Simulation summary

formula & symmetry & system & functional & remark & calculated band gap [eV] & measured \\
\hline
xenon & Im$\bar{3}$m, No. 229 & pressure: 4.5 GPa & LDA & - & 5.5 & Xe (solid, Fm-3m) at ambient pressure: band gap = 9.33 eV \\
SiBi$_{4}$Te$_{7}$ & P$\bar{3}$m1, No. 164 & - & BEEF-vdW & - & 0.7 & - \\
phenanthrene (C$_{14}$H$_{10}$) & - & pressure: 3 GPa & r²SCANh & - & 3.3 & - \\
PbSnTe2 & P4/mmm & -0.75% biaxial strain in the (001) plane & r²SCAN & - & 0.2 & - \\
Mo$_{2}$RhNi & Pmmn, No. 59 & - & OFR2 & - & 0.0 & - \\
C$_{14}$H$_{6}$Mn$_{2}$O$_{6}$ & P$\bar{1}$, No. 2 & - & HSE06+D3 & - & 4.0 & - \\
C$_{4}$H$_{5}$N$_{3}$O$_{2}$ & P1, No. 1 & - & HSE06+D3 & - & 3.4 & - \\
GaAl$_{2}$BN$_{4}$ & P2/m, No. 10 & - & LDA & - & 1.9 & - \\
C$_{4}$H$_{3}$BrN$_{2}$ & P2$_{1}$/c, No. 14 & - & rVV10 & - & 3.0 & - \\
C$_{30}$H$_{12}$O$_{4}$ & P$\bar{1}$, No. 2 & pressure: 4 GPa & HSE06+D3 & - & 1.8 & C30H12O4 (P-1): optical gap = 2.2 eV (film, UV-vis absorption onset) \\
Cd$_{2}$Hg$_{2}$STe$_{3}$ & P3m1, No. 156 & +1% biaxial strain in (0001), no Poisson relaxation & PBE0-1/3+SOC & - & 1.1 & - \\
CoAuAl & F$\bar{4}$3m, No. 216 & - & rSCAN & not the ground state & 0.0 & - \\
PdS$_{2}$Br$_{6}$ & P$\bar{1}$, No. 2 & pressure: 2 GPa & GLLB-SC & - & 1.6 & - \\
NaCa$_{2}$Ga$_{4}$ & Immm, No. 71 & - & vdW-DF-cx & - & 0.0 & - \\
CdSiP2 & I-42d & +0.75% biaxial strain in the (001) plane & HSE & - & 1.9 & unstrained CdSiP2 (I-42d): band gap = 2.2 eV \\
Nb$_{5}$Te$_{4}$ & I4/m, No. 87 & ε_[001] = +3%, uniaxial & GGA-PBEsol & - & 0.0 & - \\
MoSnS$_{4}$ & Pmmn, No. 59 & - & LDA & - & 0.0 & - \\
NiSbO$_{2}$ & C222$_{1}$, No. 20 & ferromagnetic & HSE & - & 0.0 & - \\
In$_{2}$NbBr$_{6}$ & C2/m, No. 12 & - & r²SCAN & - & 0.0 & - \\
Mn6NiBi2 & P-62m & -2% biaxial strain in the (10-10) plane & PBEsol+DMFT & - & 0.0 & - \\
C$_{6}$H$_{10}$INO$_{2}$ & P$\bar{1}$, No. 2 & pressure: 4 GPa & HSE06+D3(BJ) & - & 5.0 & - \\
HgZn$_{3}$STe$_{3}$ & R3m, No. 160 & - & HSE & - & 0.6 & - \\
Ba$_{2}$Sc$_{2}$O$_{5}$ & P4/mmm, No. 123 & - & r²SCAN & - & 1.9 & - \\
Pb$_{2}$HgS$_{2}$Br$_{2}$ & C2/m, No. 12 & - & rev-vdW-DF2 & - & 2.0 & - \\
Pt2PdCo3 & P3m1 & - & HSE12 & - & 0.0 & - \\
TiV$_{2}$W & Immm, No. 71 & -3% biaxial strain in (100), no Poisson relaxation & HSE & - & 0.0 & - \\
Ba2MgS2Br2 & I4/mmm & - & GGA-PBEsol & - & 2.5 & - \\
TiSiGe & P2/c, No. 13 & under biaxial strain of -4.5% in the (010) plane & optB88-vdW & - & 0.0 & - \\
C$_{3}$H$_{5}$AuClN & P2$_{1}$/m, No. 11 & pressure: 4 GPa & revPBE0 & - & 4.8 & - \\
C22H12N2O2S & P-1 & at 0.5 GPa & HSE06+D3(BJ) & - & 1.5 & - \\
C2HgN2Se2 & C2/m & at 1 GPa & B1WC & - & 2.8 & - \\
Ag$_{2}$HgBr$_{2}$I$_{2}$ & P1, No. 1 & - & DSH & - & 3.4 & - \\